Computed values

r2SCAN meta-GGA run on Zn2Si (Fm-3m) finished: formation energy = 0.11 eV per atom
HSE06 hybrid DFT run on cubic Zr₃Ga (#223) finished: atomic volume = 20.8 Å3/atom
QSGW run on NiAs-type magnesium telluride (#194) finished: calculated minimum vertical band gap = 3.433 eV [lab value: MgTe (F-43m): band gap 3.6 eV]
r2SCAN meta-GGA run on triclinic calcium pyrovanadate (#2), +1.5% uniaxial strain along [010] finished: atomic volume = 13.3 Å3/atom
optB86b-vdW run on wurtsalt ZnZrN2 (P3m1), -1.5% biaxial strain in the (0001) plane finished: calculated energy gap = 1.95 eV
HSE06+BSE run on magnesium oxide, +0.5% uniaxial strain along [111] finished: index of refraction at 589 nm (excitons included) = 1.853 [lab value: unstrained MgO (periclase, Fm-3m): refractive index 1.74 (visible light)]
rVV10 run on triclinic SbPO₂F₆ (#2) finished: incompressibility = 14 GPa
DFT (PBEsol) run on tetragonal Mg₅InAl (#123) finished: room-temperature resistivity = 9.4 μΩ·cm